Simulation summary

1. TaMo₃S₇Te (P3m1, trigonal): r2SCAN+D3(BJ) lattice constant a 3.253 Å, lattice constant c 24.89 Å, density 5.976 g/cm³, mean distance to the nearest neighbour 2.446 Å
2. Al2InAs3 (Cmc21), -1.5% uniaxial strain along [001]: HSE06 lattice constant a 12.34 Å, lattice constant b 7.131 Å, lattice constant c 6.640 Å, density 4.473 g/cm³, mean distance to the nearest neighbour 2.480 Å, shortest distance from In to its first shell of neighbours 2.622 Å
3. Pb6SSe4Te (P3m1), -1.2% biaxial strain in the (0001) plane: HSE06 lattice constant a 4.325 Å, lattice constant c 21.72 Å, density 8.112 g/cm³, mean distance to the nearest neighbour 3.063 Å, shortest distance from S to its first shell of neighbours 2.999 Å, longest distance from S to its first shell of neighbours 3.008 Å
4. Ca4MgCdP2As2 (Cm), +0.5% biaxial strain in the (001) plane: HSE06 lattice constant a 16.12 Å, lattice constant b 4.253 Å, lattice constant c 7.253 Å, density 3.399 g/cm³, mean distance to the nearest neighbour 2.732 Å, shortest distance from P to its first shell of neighbours 2.538 Å
5. Pd₃Ni₃Ag₂AuIn₆ (R3, rhombohedral): r2SCAN lattice constant a 7.567 Å, lattice constant c 16.37 Å, density 9.802 g/cm³, mean distance to the nearest neighbour 2.648 Å
6. C₆H₄ClNO (P2₁, monoclinic), +1% biaxial strain in the (100) plane: r2SCAN+D3(BJ) lattice constant a 7.152 Å, lattice constant b 3.774 Å, lattice constant c 11.51 Å, density 1.549 g/cm³, mean distance to the nearest neighbour 1.201 Å, shortest distance from N to its first shell of neighbours 1.220 Å
7. TaReTe4 (Pmmn): rev-vdW-DF2 lattice constant a 3.571 Å, lattice constant b 14.09 Å, lattice constant c 6.154 Å, density 9.414 g/cm³, mean distance to the nearest neighbour 2.726 Å
8. IrCo (I41/amd): PBEsol lattice constant a 3.622 Å, lattice constant c 7.417 Å, density 17.15 g/cm³, mean distance to the nearest neighbour 2.561 Å
9. titanium tritelluride (TiTe₃) (P2₁/m, monoclinic): r2SCAN+D3(BJ) lattice constant a 5.889 Å, lattice constant b 3.744 Å, lattice constant c 9.957 Å, density 6.605 g/cm³, mean distance to the nearest neighbour 2.809 Å, β of the conventional cell 99.45 °
10. Ti₃Pt₃GeSi₂ (Imm2, orthorhombic): r2SCAN lattice constant a 4.168 Å, lattice constant b 12.51 Å, lattice constant c 5.898 Å, density 9.263 g/cm³, mean distance to the nearest neighbour 2.527 Å
11. C₄H₁₂Br₆O₄Ta₂ (P1̄, triclinic): r2SCAN+D3(BJ) lattice constant a 6.456 Å, lattice constant b 7.257 Å, lattice constant c 9.300 Å, density 3.901 g/cm³, mean distance to the nearest neighbour 1.494 Å, shortest distance from O to its first shell of neighbours 1.407 Å [lab value: a = 6.51, b = 7.174, c = 9.206 Å (100 K, X-ray diffraction, on the paper's own axes)]
12. β-Cr2N (P-31m), -1.6% uniaxial strain along [0001]: r2SCAN lattice constant a 4.792 Å, lattice constant c 4.313 Å, density 6.854 g/cm³, mean distance to the nearest neighbour 1.913 Å, shortest distance from Cr to its first shell of neighbours 1.907 Å, longest distance from Cr to its first shell of neighbours 1.934 Å [lab value: unstrained Cr2N (hexagonal, P-31m): density = 6.51 g/cm³ (theoretical); unstrained Cr2N (ε-Cr2N, hcp Cr with ordered N, P-31m): a = 4.806, c = 4.479 Å (N-rich phase boundary, superstructure cell)]
13. TaMoFe₄ (P3̄m1, trigonal), +1.2% biaxial strain in the (0001) plane: PBEsol (remark: doubtful) lattice constant a 4.712 Å, lattice constant c 7.627 Å, density 11.33 g/cm³, mean distance to the nearest neighbour 2.448 Å, shortest distance from Mo to its first shell of neighbours 2.697 Å, longest distance from Mo to its first shell of neighbours 2.868 Å
14. Zr₂TiBi (Cmcm, orthorhombic), -2.25% uniaxial strain along [001]: PBEsol lattice constant a 3.988 Å, lattice constant b 20.12 Å, lattice constant c 4.331 Å, density 8.399 g/cm³, mean distance to the nearest neighbour 2.886 Å, shortest distance from Zr to its first shell of neighbours 2.952 Å
15. Cs₂KRbMg₂Cd₂Sb₄ (Fmm2, orthorhombic), +1.2% uniaxial strain along [100]: HSE06 lattice constant a 9.874 Å, lattice constant b 9.762 Å, lattice constant c 17.81 Å, density 4.453 g/cm³, mean distance to the nearest neighbour 3.213 Å, shortest distance from Rb to its first shell of neighbours 3.719 Å
16. C₂CuN₂Se₂ (C2/m, monoclinic), at 0.5 GPa: r2SCAN+D3(BJ) lattice constant a 11.97 Å, lattice constant b 3.519 Å, lattice constant c 5.775 Å, density 3.752 g/cm³, mean distance to the nearest neighbour 1.535 Å
17. ilmenite nickel titanate: r2SCAN (remark: not the ground state) lattice constant a 5.024 Å, lattice constant c 13.73 Å, density 5.131 g/cm³, mean distance to the nearest neighbour 1.901 Å [lab value: a = 5.044, c = 13.819 Å (ilmenite), density = 5.08 g/cm³]
18. MgCd₃SeSTe₂ (Cm, monoclinic): HSE06 lattice constant a 14.63 Å, lattice constant b 4.415 Å, lattice constant c 7.646 Å, density 4.978 g/cm³, mean distance to the nearest neighbour 2.635 Å, β of the conventional cell 100.6 °
19. Hf₃Mo₂Se₉Te (P3m1, trigonal), at 1 GPa: r2SCAN+rVV10 lattice constant a 3.610 Å, lattice constant c 30.66 Å, density 7.515 g/cm³, mean distance to the nearest neighbour 2.624 Å, shortest distance from Te to its first shell of neighbours 2.761 Å, longest distance from Te to its first shell of neighbours 2.761 Å
20. inverse spinel magnesium orthotitanate (Imma, orthorhombic), +1.5% biaxial strain in the (001) plane: PBEsol lattice constant a 6.017 Å, lattice constant b 6.050 Å, lattice constant c 8.323 Å, density 3.518 g/cm³, mean distance to the nearest neighbour 1.974 Å, shortest distance from Ti to its first shell of neighbours 1.920 Å [lab value: unstrained Mg2TiO4 (cubic, Fd-3m): density = 3520 kg/m³]
21. K2CuC2O6 (Fdd2): r2SCAN lattice constant a 11.37 Å, lattice constant b 17.72 Å, lattice constant c 6.116 Å, density 2.823 g/cm³, mean distance to the nearest neighbour 1.595 Å, shortest distance from O to its first shell of neighbours 1.256 Å [lab value: a = 11.425, b = 17.658, c = 6.154 Å (diffraction, on the paper's own axes), density = 2.79 g/cm³ (single crystal)]
22. Co2AgNi5 (P2): r2SCAN lattice constant a 4.301 Å, lattice constant b 5.157 Å, lattice constant c 4.326 Å, density 9.421 g/cm³, mean distance to the nearest neighbour 2.457 Å, β of the conventional cell 107.4 °
23. Ga6AlAs6Sb (R3m): r2SCAN lattice constant a 4.059 Å, lattice constant c 69.60 Å, density 5.101 g/cm³, mean distance to the nearest neighbour 2.465 Å
24. Zr₅NiZn₄ (P4/mmm, tetragonal), +1.6% biaxial strain in the (001) plane: r2SCAN lattice constant a 3.347 Å, lattice constant c 16.17 Å, density 7.117 g/cm³, mean distance to the nearest neighbour 2.856 Å, shortest distance from Ni to its first shell of neighbours 2.806 Å, longest distance from Ni to its first shell of neighbours 2.806 Å